{"formula": "Pb2MnTcO6", "sg": "Fm-3m", "xc": "r2SCAN+rVV10", "V/N [Å3/atom]": 11.8}
{"formula": "monoclinic (As4S4)(NH3)2", "sg": "C2, monoclinic", "xc": "r2SCAN+D4", "V/N [Å3/atom]": 18.6}
{"formula": "rhombohedral Ba2Zn(BO3)2", "sg": "R-3m, rhombohedral", "xc": "DFT (r2SCAN)", "V/N [Å3/atom]": 12.5, "experimental value": "Ba2Zn(BO3)2 (Pca21): volume = 15.12 Å³/atom (diffraction)"}
{"formula": "cubic Rb3ScCl6", "sg": "Fm-3m, cubic", "xc": "r2SCAN+rVV10", "V/N [Å3/atom]": 33.0, "experimental value": "volume = 30.52 Å³/atom (293 K, diffraction)"}
{"formula": "La3NiO6", "sg": "C2/m", "xc": "r2SCAN+U", "V/N [Å3/atom]": 16.1}
{"formula": "tetragonal zirconium oxysulfide", "xc": "DFT (r2SCAN)", "V/N [Å3/atom]": 13.8, "experimental value": "ZrOS (P213): volume = 15.40 Å³/atom (diffraction)"}
{"formula": "brownmillerite-type Sr2Fe2O5", "sg": "Ima2, orthorhombic", "xc": "r2SCAN+U+rVV10", "V/N [Å3/atom]": 13.5, "experimental value": "volume = 13.57 Å³/atom (diffraction)"}
{"formula": "monoclinic Fe3(H2PO4)(PO4)(OH)5·H2O", "sg": "Cm, monoclinic", "xc": "r2SCAN+U+rVV10", "V/N [Å3/atom]": 9.2}
{"formula": "monoclinic CmBO3", "sg": "P21, monoclinic", "xc": "DFT (r2SCAN)", "V/N [Å3/atom]": 12.3}
{"formula": "rhombohedral LiVF3", "sg": "R3c, rhombohedral", "xc": "DFT (PBE)", "V/N [Å3/atom]": 11.3}
{"formula": "monoclinic Na2CoFe2O5", "sg": "P21, monoclinic", "xc": "DFT (r2SCAN)", "V/N [Å3/atom]": 13.0}
{"formula": "Co3Ni2Be4P", "sg": "P4mm", "xc": "DFT (r2SCAN)", "V/N [Å3/atom]": 8.8}
{"formula": "cubic Nb3Sb2Te5", "sg": "I-43m, cubic", "xc": "DFT (PBE)", "V/N [Å3/atom]": 24.3}
{"formula": "rhombohedral KMnCl4", "sg": "R-3, rhombohedral", "xc": "DFT (PBE)", "V/N [Å3/atom]": 28.7}
{"formula": "orthorhombic TlMnFeS3", "sg": "Ama2, orthorhombic", "xc": "DFT (r2SCAN)", "V/N [Å3/atom]": 23.8}
{"formula": "Na3LaSb2", "sg": "P21/m", "xc": "r2SCAN+rVV10", "V/N [Å3/atom]": 29.9}
{"formula": "Cs2TeAt6", "sg": "Fm-3m", "xc": "r2SCAN+rVV10", "V/N [Å3/atom]": 47.4}
{"formula": "tetragonal Mo5Ni4As4", "sg": "I4/m, tetragonal", "case": "no spin", "xc": "DFT (PBE)", "V/N [Å3/atom]": 14.0}
{"formula": "monoclinic Ni3Ta2S8", "sg": "C2/m, monoclinic", "xc": "DFT (PBE)", "V/N [Å3/atom]": 21.3, "experimental value": "Ni3Ta2S8 (Pbam): volume = 18.10 Å³/atom (diffraction)"}
{"formula": "orthorhombic Li2EuGe", "sg": "Pmmn, orthorhombic", "xc": "DFT (r2SCAN)", "V/N [Å3/atom]": 22.0}
{"formula": "CsAlTeS", "sg": "P-1", "xc": "HSEsol", "V/N [Å3/atom]": 36.4}
{"formula": "α-ferric oxide", "sg": "R-3c, rhombohedral", "xc": "r2SCAN+U+rVV10", "V/N [Å3/atom]": 10.1, "experimental value": "volume = 10.04 Å³/atom (diffraction)"}
{"formula": "monoclinic Ni2MnO4", "sg": "C2/c, monoclinic", "xc": "r2SCAN+U", "V/N [Å3/atom]": 10.2}
{"formula": "MgNiGe", "sg": "F-43m", "xc": "DFT (r2SCAN)", "V/N [Å3/atom]": 15.9, "experimental value": "MgNiGe (Pnma): volume = 15.25 Å³/atom (293 K, diffraction)"}